{"compound": "RuCoAl2", "space_group": "P4/mmm", "system": "(110) surface, 6.2 Å film", "method": "DFT-LDA", "calculated band gap [eV]": 0.00}
{"compound": "monoclinic Ga₆Te₄SeS", "space_group": "Cm", "method": "r2SCAN+D3(BJ)", "volume per atom [Å³ per atom]": 28.5}
{"compound": "triclinic Re₃S₄Cl", "space_group": "P1̄", "system": "2D sheet, layer number N = 1", "method": "DFT (PBE)", "remark": "doubtful: it includes the strain energy of another functional's geometry", "enthalpy of formation [eV/atom]": -0.66}
{"compound": "rhombohedral BaCaF₄ (barium calcium fluoride)", "space_group": "R3̄m", "system": "(112̄0) facet, 10.3 Å thin film", "method": "revPBE", "remark": "doubtful", "calculated band gap [eV]": 6.17}
{"compound": "RbBSe3", "space_group": "P21/c", "method": "DFT (r2SCAN)", "CBM effective mass [m0]": 1.03}
{"compound": "orthorhombic tantalum pentoxide (110) surface", "space_group": "Cmmm", "system": "11.0 Å thin film", "method": "DFT (PBEsol)", "remark": "doubtful: it includes the strain energy of another functional's geometry", "surface energy σ [J/m²]": 0.67}
{"compound": "Pd₃P (palladium phosphide)", "system": "slab model of the (010) surface, approximately 7 Å thick, with Sc on the outermost Pd sites", "method": "DFT (PBEsol)", "average nearest-neighbor distance [angstrom]": 2.357, "thickness t measured between outermost atomic centres [angstrom]": 6.538, "minimum distance d_min from a substitution site to any atom in the rest of the slab [angstrom]": 2.491}
{"compound": "hexagonal Ga₂TeSe", "space_group": "P6₃mc", "system": "2D sheet, number of layers: 2", "method": "DFT-LDA", "remark": "doubtful", "EA [eV]": 4.66}
{"compound": "tetragonal Nb₈Ni₂SnSi (niobium nickel tin silicide)", "space_group": "P422", "method": "LAK", "remark": "doubtful: it includes the strain energy of another functional's geometry", "alloy formation enthalpy from the P4/mcc parent compounds Nb₄NiSi and Nb₄NiSn [meV per atom]": 23.71}
{"compound": "rhombohedral Cu₃TaSeS₃", "space_group": "R3m", "method": "DFT (PBE)", "CBM effective mass [m0]": 1.24}
{"compound": "orthorhombic TiVSi₄ (titanium vanadium silicide)", "space_group": "Amm2", "system": "(010) facet, 7.0 Å thin film", "method": "DFT (PBE)", "surface energy σ [J/m²]": 1.76}
{"compound": "HfZrSeS₂O₃", "system": "2D sheet", "method": "DFT (PBE)", "remark": "doubtful: the cell and its end members may not have kept one structure", "mixing energy relative to isostructural HfZrSeS₅ and HfZrSeO₅ sheets [meV per atom]": 117.7}
{"compound": "monoclinic GeSiO₄", "space_group": "P2₁/c", "system": "neutral germanium monovacancy (V_{Ge}), 36-atom host supercell, chemical potentials taken from the elemental phases", "method": "DFT (PBEsol)", "defect formation energy [eV]": 11.19}
{"compound": "tetragonal LaAgCoGe₂ (lanthanum silver cobalt germanide)", "space_group": "I4̄m2", "system": "(100) facet, 4.2 Å thin film", "method": "DFT (PBEsol)", "density of states N(E) averaged over approximately EF ± 0.2 eV [states/eV per atom]": 0.725, "largest local magnetic moment (spin contribution) [μB]": 0.001}
{"compound": "hexagonal palladium(II) selenide (112̄0) surface", "space_group": "P6₃/mmc", "system": "3.8 Å thin film", "method": "DFT (PBEsol)", "surface energy σ [J/m²]": 0.54}
{"compound": "HfSeTe", "space_group": "P3m1", "system": "sheet, 2 layers", "method": "rev-vdW-DF2", "density of states N(E) averaged over approximately EF ± 0.2 eV [states/eV per atom]": 0.148}
{"compound": "O3-NaTiO₂", "system": "substitutional zirconium on the titanium site (Zr_{Ti}), 1/7 substitution", "method": "DFT-LDA", "remark": "doubtful: it includes the strain energy of another functional's geometry", "ΔE_sub [eV]": 0.23}
{"compound": "aragonite-type strontium carbonate (010) surface", "system": "10.3 Å thin film", "method": "DFT (PBE)", "surface energy σ [J/m²]": 0.79}
{"compound": "rhombohedral In₂PSb", "space_group": "R3m", "system": "substitutional sulfur on the phosphorus site (S_{P}), 1/7 substitution", "method": "PET-OMAD-S (machine-learned potential)", "ΔE_sub [eV]": -0.52}
{"compound": "rhombohedral Zn₂SeTe", "space_group": "R3m", "system": "neutral tellurium-on-selenium antisite (Te_{Se}), 28-atom host supercell, chemical potentials taken from the elemental phases", "method": "DFT (r2SCAN)", "defect formation energy [eV]": 0.48}
{"compound": "hexagonal HfMoFe₄ intermetallic", "space_group": "P6₃mc", "method": "DFT (PBEsol)", "remark": "doubtful", "volume per atom [Å³ per atom]": 12.4}
{"compound": "YCo2Ge2", "space_group": "I4/mmm", "system": "(100) surface, 5.9 Å film", "method": "DFT (PBE)", "calculated band gap [eV]": 0.00}
{"compound": "beta-quartz silica", "method": "DFT (PBE)", "volume per atom [Å³ per atom]": 14.2, "experiment": "volume = 13.23 Å³/atom (diffraction)"}
{"compound": "PdNi2", "space_group": "P-3m1", "system": "(10-10) surface, 6.9 Å film", "method": "DFT (r2SCAN)", "net magnetization [μB per atom]": 0.63}
{"compound": "wurtzite ZnSe", "space_group": "P63mc", "system": "(11-20) surface, 6.0 Å film", "method": "DFT (PBEsol)", "average nearest-neighbor distance [angstrom]": 2.391, "z_max − z_min of the slab's atomic positions [angstrom]": 4.272, "min. internuclear distance [angstrom]": 2.368}
{"compound": "orthorhombic W₂MoSi₆ (tungsten molybdenum silicide)", "space_group": "C222", "method": "DFT (PBEsol)", "volume per atom [Å³ per atom]": 13.3}
{"compound": "SnSiO4", "space_group": "P-421m", "system": "neutral Sn-on-Si antisite, 24-atom cell, from the pure elements", "method": "DFT (r2SCAN)", "remark": "doubtful", "defect formation energy [eV]": 3.55}
{"compound": "orthorhombic antimony sulfoiodide", "space_group": "Pnma", "method": "PBE+D3", "volume per atom [Å³ per atom]": 31.4, "experiment": "volume = 29.73 Å³/atom (diffraction)"}
{"compound": "fluorite-type Al₂Cu", "space_group": "Fm3̄m", "system": "neutral aluminum-on-copper antisite (Al_{Cu}), 24-atom host supercell", "method": "DFT (r2SCAN)", "average outward movement of the atoms coordinating the defect site [angstrom]": 0.129, "largest displacement of a host atom [angstrom]": 0.129}
{"compound": "TaNbC", "space_group": "P3m1", "system": "(11-20) surface, 6.3 Å film", "method": "PET-OMat-S (machine-learned potential)", "surface energy σ [J/m²]": 3.10}
{"compound": "trigonal Al₃PAsSb", "space_group": "P3m1", "method": "MACE-MPA-0 (machine-learned potential)", "volume per atom [Å³ per atom]": 24.2}
{"compound": "tetragonal tungsten trioxide", "space_group": "P4/nmm", "system": "neutral oxygen monovacancy (V_{O}) (next to 2 W), O-rich chemical potentials, 32 atoms per supercell, biaxial ε∥ = -1% in (001)", "method": "DFT (PBE)", "remark": "doubtful: it includes the strain energy of another functional's geometry", "defect formation energy [eV]": 3.51}